Calculated properties

## orthorhombic K2CoO2 (Ibam)
r2SCAN+rVV10 results
formation energy: -1.3 eV atom⁻¹

## Cs3PdBr (Cmcm)
optB86b-vdW results
formation energy: -0.7 eV atom⁻¹

## orthorhombic Ce2ScB5 (Pmma)
PBE results
formation energy: -0.6 eV atom⁻¹

## tetragonal LiMnAlSb2 (P-4m2)
r2SCAN results
formation energy: -0.3 eV atom⁻¹

## triclinic SrGa2GeSe6 (P1)
HSEsol results
formation energy: -0.9 eV atom⁻¹

## rhombohedral RbPb2Lu4Te3 (R-3m)
r2SCAN results
formation energy: -1.1 eV atom⁻¹

## tetragonal KNiO2 (I-42d)
r2SCAN+U results
formation energy: -1.2 eV atom⁻¹

## monoclinic CsFeF3 (C2/m)
r2SCAN+rVV10 results
formation energy: -2.7 eV atom⁻¹

## monoclinic Tl2SbBr5 (P21)
PBE results
formation energy: -0.8 eV atom⁻¹

## tetragonal ZrFe4Ga4Al4 (I4/mmm)
r2SCAN results
formation energy: -0.3 eV atom⁻¹

## pyrite-type CdS2 (Pa-3)
PBE results
formation energy: -0.3 eV atom⁻¹

## orthorhombic BaSrSbO3N (Imm2)
r2SCAN results
formation energy: -2.0 eV atom⁻¹

## rhombohedral Ba3TaO4(AsO4) (R3m)
r2SCAN results
formation energy: -2.9 eV atom⁻¹

## cubic ReCo2Be20 (Fd-3m)
r2SCAN results
formation energy: -0.1 eV atom⁻¹

## tetragonal NbBO4 (I41/a)
PBE results
formation energy: -2.3 eV atom⁻¹

## Mo2As3P (Cm)
r2SCAN results
formation energy: -0.3 eV atom⁻¹

## rhombohedral Pb3TiO6 (R3)
HSE06 results
formation energy: -1.6 eV atom⁻¹

## tetragonal NaLaOS (P4/nmm)
r2SCANh results
formation energy: -2.6 eV atom⁻¹

## orthorhombic ZnFeInO4 (Imma)
r2SCAN+U+rVV10 results
formation energy: -1.7 eV atom⁻¹

## Y4NiAs (P21/m)
r2SCAN results
formation energy: -0.7 eV atom⁻¹

## hexagonal U2Ta (P6/mmm)
r2SCAN results
formation energy: 0.0 eV atom⁻¹

## hexagonal LaSb (P63/mmc), spin-paired calculation
r2SCAN results
formation energy: -1.5 eV atom⁻¹
experiment: LaSb (Fm-3m): formation enthalpy = -261.1 kJ/mol, or -1.353 eV/atom (300 K, direct-reaction isoperibol calorimetry)

## rhombohedral PbMnO3 (R-3m)
r2SCAN+U results
formation energy: -1.6 eV atom⁻¹

## orthorhombic FeIr3 (Pmm2)
r2SCAN results
formation energy: -0.1 eV atom⁻¹

## tetragonal RbNbO3 (P4mm)
r2SCAN+U results
formation energy: -2.8 eV atom⁻¹

## cubic Tl2ThCl6 (Fm-3m)
r2SCAN results
formation energy: -1.9 eV atom⁻¹

## rhombohedral Ag3GeS3 (R-3)
PBE results
formation energy: -0.1 eV atom⁻¹

## cubic VFe2Be (Fm-3m)
r2SCAN results
formation energy: 0.0 eV atom⁻¹

## NaCrF4 (P21/c)
r2SCAN results
formation energy: -3.1 eV atom⁻¹

## trigonal ScAu4Sn4 (P3m1)
r2SCAN results
formation energy: -0.3 eV atom⁻¹

## triclinic CaCdP8 (P1)
r2SCAN results
formation energy: -0.4 eV atom⁻¹

## Gd2UO4N (R3m)
r2SCAN results
formation energy: -3.3 eV atom⁻¹